DFT results

Q: What does HSE06@PBE give for a two-dimensional crystal of BiSb₅Te₉ (+2% uniaxial strain along a shortest lattice vector)?
A: The theoretical direct band gap is 1.209 eV.

Task: estimate the HSE06@PBE result for beta-MgCl₂ (+1% biaxial strain in the (0001) plane).
Answer: theoretical direct band gap 6.787 eV
In the lab, unstrained MgCl2 (R-3m) shows a band gap of 9.2 eV.

Task: estimate the HSE06@PBE result for Rb₂AgSb (space group Cmcm) (+1.6% biaxial strain in the (100) plane).
Answer: theoretical direct band gap 1.845 eV

Task: estimate the GGA-PBEsol result for LaLuAl₂O₆ (space group I4̄2m).
Answer: theoretical direct band gap 3.824 eV

Task: estimate the HSE06+D3(BJ)-ATM result for h-ScN (space group P6₃/mmc).
Answer: theoretical direct band gap 2.324 eV
When ScN (rock-salt, Fm-3m) is measured, the smallest direct gap is 2.1 eV.

Task: estimate the mBJ result for cubic SrTiO3 (space group Pm-3m).
Answer: theoretical direct band gap 3.338 eV
Measurements on it find a smallest direct gap of 3.75 eV (cubic perovskite, Γ-Γ).

Task: estimate the HSEsol result for Sc2Sn2O7 (space group Fd-3m).
Answer: theoretical direct band gap 4.433 eV

Q: What does GGA-PBEsol give for rock-salt CsH?
A: The theoretical direct band gap is 2.065 eV.
When it is measured, the band gap is 4.4 eV (at zero pressure).

Q: What does RPBE give for a two-dimensional crystal of ZrMo₂O₈?
A: The theoretical direct band gap is 3.111 eV.

Task: estimate the r2SCANh result for TiSiO₄ (space group Cmmm).
Answer: theoretical direct band gap 2.328 eV

Q: What does GGA-PBEsol give for AlGaO₃ (space group R3c) (+1% uniaxial strain along [0001], other dimensions held)?
A: The theoretical direct band gap is 3.874 eV.
In the lab, AlGaO3 (alloy, R-3c) shows a band gap of 6.45 eV (film, XPS energy-loss onset).

Task: estimate the HSE result for NaBiTi₂O₆ (space group P4mm).
Answer: theoretical direct band gap 4.103 eV
Experiment gives NaBiTi2O6 (alloy, R3c) a band gap of 3.26 eV (diffuse reflectance).

Task: estimate the r²SCAN result for B-Ta2O5 (space group C2/c) (+2.4% biaxial strain in the (001) plane, other dimensions held).
Answer: theoretical direct band gap 3.516 eV
Measurements on unstrained Ta2O5 (Amm2) find a band gap of 4.0 eV (powder, diffuse reflectance).

Task: estimate the r²SCAN result for InGaZnO₄ (space group R3m) (-0.75% biaxial strain in the (0001) plane).
Answer: theoretical direct band gap 1.771 eV
As measured, unstrained InGaZnO4 (R-3m) has a band gap of 3.27 eV (powder, optical gap).

Task: estimate the GGA-PBEsol result for monoclinic HfO₂ (space group P2₁/c).
Answer: theoretical direct band gap 4.040 eV
As measured, it has a smallest direct gap of 5.61 eV (monoclinic, powder, 300 K, diffuse reflectance).

Q: What does GGA-PBEsol give for cubic CdF₂ (at 4.5 GPa)?
A: The theoretical direct band gap is 3.470 eV.
When CdF2 (Fm-3m) at ambient pressure is measured, the smallest direct gap is 8.7 eV.

Task: estimate the HSE result for a two-dimensional crystal of HfSnS₂Se₂.
Answer: theoretical direct band gap 1.042 eV

Q: What does HSE give for LaYAl₂O₆ (space group R32)?
A: The theoretical direct band gap is 6.365 eV.

Task: estimate the GGA-PBE result for Cs₂InYBrCl₅ (space group I4mm).
Answer: theoretical direct band gap 3.463 eV

Task: estimate the GW (G0W0@PBE) result for zinc-blende MgTe.
Answer: theoretical direct band gap 3.852 eV
As measured, it has a band gap of 3.4 eV (zincblende, direct, low temperature).

Task: estimate the HSEsol result for SrC₂N₂S₂ (space group C2/c).
Answer: theoretical direct band gap 4.938 eV

Q: What does HSE06@PBE give for ordered In₀.₅Ga₀.₅P₀.₅As₀.₅ (space group P4̄m2) (-2.4% biaxial strain in the (110) plane)?
A: The theoretical direct band gap is 0.950 eV.

Task: estimate the PBE0 result for Ba₂SrTi₃O₉ (space group Pmm2) (+1% uniaxial strain along [010]).
Answer: theoretical direct band gap 4.503 eV

Task: estimate the GW (G0W0@PBEsol) result for ordered Sc₀.₅Al₀.₅N (space group P4/mmm) (-1.6% biaxial strain in the (110) plane).
Answer: theoretical direct band gap 1.714 eV

Q: What does HSEsol give for ordered Sc₀.₅Ga₀.₅N (space group P3m1) (at 5 GPa)?
A: The theoretical direct band gap is 3.627 eV.

Q: What does GGA-PBE give for 8H-SiC (space group P63mc) (-0.75% uniaxial strain along [11-20])?
A: The theoretical direct band gap is 2.827 eV.
Experimentally, unstrained SiC (cubic, F-43m) has a smallest direct gap of 6.0 eV (300 K).

Q: What does HSE06@PBE give for ordered NaAgSe₀.₂₅S₀.₂₅Te₀.₅ (space group I4mm) (+3.6% biaxial strain in the (001) plane)?
A: The theoretical direct band gap is 0.954 eV.

Q: What does HSE06@PBE give for ordered Ga₀.₇₅Al₀.₂₅N (space group P3m1) (-0.5% biaxial strain in the (0001) plane)?
A: The theoretical direct band gap is 3.872 eV.
In the lab, Ga0.75Al0.25N (alloy, P63mc) shows a band gap of 3.95 eV (film, 106 nm, 300 K, spectroscopic ellipsometry).

Task: estimate the HSE result for a two-dimensional crystal of BiIn₃Se₂Te₄.
Answer: theoretical direct band gap 1.263 eV

Q: What does GGA-PBEsol give for In₂GaAl₃N₆ (space group Cm) (+1.5% biaxial strain in the (001) plane)?
A: The theoretical direct band gap is 1.623 eV.

Q: What does HSE06@PBE give for ordered Ge₀.₂₅Si₀.₇₅O₂ (space group P4̄m2) (at 6 GPa)?
A: The theoretical direct band gap is 6.869 eV.

Task: estimate the GGA-PBE result for a two-dimensional crystal of SiF₄.
Answer: theoretical direct band gap 6.894 eV